Simulation summary

Q: What does LDA give for ordered Cd0.2Zn0.8Te (No. 119)?
A: The volume is 28.9 A^3/atom.

Task: estimate the PBE result for Hg4ZnSe5 (R3m).
Answer: volume 29.5 A^3/atom

Task: estimate the PBE result for Li2NbSbO6 (No. 146).
Answer: volume 11.7 A^3/atom

Task: estimate the revTPSS result for B2 ruthenium monoaluminide (No. 221) ((001) in-plane biaxial strain of +1.2%).
Answer: volume 13.4 A^3/atom
Experiment gives unstrained RuAl (Pm-3m) a volume of 13.39 Å³/atom (diffraction).

Q: What does PBE give for vacancy-ordered double perovskite Cs2SnCl6 (Fm-3m)?
A: The volume is 33.5 A^3/atom.
When Cs2SnCl6 (Fm-3m) is measured, the volume is 30.97 Å³/atom (diffraction).

Task: estimate the rev-vdW-DF2 result for ZrMoSeTe3 (No. 156).
Answer: volume 26.4 A^3/atom

Q: What does PBE give for Mn3Ag2Ge3 (Pn-3m)?
A: The volume is 16.0 A^3/atom.

Task: estimate the PBE+U result for MnBSbO5 (No. 152).
Answer: volume 12.1 A^3/atom

Q: What does GFN1-xTB (tight binding) give for ordered In0.5Ga1.5O3 (No. 146)?
A: The volume is 11.1 A^3/atom.

Task: estimate the PET-MAD-S 1.6 (machine-learned potential) result for Hf3ZrO8 (P-4m2).
Answer: volume 11.2 A^3/atom

Q: What does MACE-MPA-0 (machine-learned potential) give for CuBiO3 (R-3c) (at 6 GPa)?
A: The volume is 13.3 A^3/atom.

Q: What does MACE-MPA-0 (machine-learned potential) give for AgCuSnSe3 (No. 8) (uniaxially strained by -0.75% along [100])?
A: The volume is 26.1 A^3/atom.

Task: estimate the PBE result for Ru2PtNiSi4 (No. 6).
Answer: volume 13.7 A^3/atom

Q: What does PBEsol give for gadolinium sesquioxide (Gd2O3) (No. 115)?
A: The volume is 15.9 A^3/atom.
In experiments on Gd2O3 (Ia-3), the volume is 15.80 Å³/atom (293 K, diffraction).

Task: estimate the PBEsol result for Y3TiO6 (No. 189) ((0001) in-plane biaxial strain of +1.5%).
Answer: volume 17.1 A^3/atom

Task: estimate the LDA result for 2H-tungsten(IV) selenide ((0001) in-plane biaxial strain of -3.6%).
Answer: volume 18.4 A^3/atom
In experiments on unstrained WSe2 (P63/mmc), the volume is 20.26 Å³/atom (diffraction).

Task: estimate the MACE-MPA-0 (machine-learned potential) result for TiMoS3 (P21/m) (-0.75% biaxial strain in the (001) plane).
Answer: volume 16.8 A^3/atom

Q: What does PBE+rVV10L give for ordered W0.5Mo0.5Te2 (No. 187)?
A: The volume is 25.5 A^3/atom.

Task: estimate the PBE result for Tm6RhCo (Pmc21).
Answer: volume 25.0 A^3/atom

Q: What does PBE give for potassium iodide (KI) (No. 194) (P = 1 GPa)?
A: The volume is 43.0 A^3/atom.
In the lab, KI (Fm-3m) at ambient pressure shows a volume of 44.09 Å³/atom (diffraction).

Q: What does r2SCAN give for Al3PAs2 (No. 156) ((0001) in-plane biaxial strain of +1.2%)?
A: The volume is 22.5 A^3/atom.

Q: What does r2SCAN give for Mg3As2 (Pn-3m)?
A: The volume is 23.4 A^3/atom.
In experiments on it, the volume is 22.70 Å³/atom (diffraction).

Q: What does vdW-DF-C09 give for hexagonal cadmium(II) selenide ((0001) in-plane biaxial strain of +1.5%)?
A: The volume is 28.4 A^3/atom.
As measured, unstrained CdSe (P63mc) has a volume of 28.05 Å³/atom (diffraction).

Q: What does PBE+D4 give for CaMg2As2 (No. 164) ((0001) in-plane biaxial strain of +1.6%) (remark: doubtful: the cell isn't fully relaxed)?
A: The volume is 23.9 A^3/atom.
Experimentally, unstrained CaMg2As2 (P-3m1) has a volume of 23.26 Å³/atom (diffraction).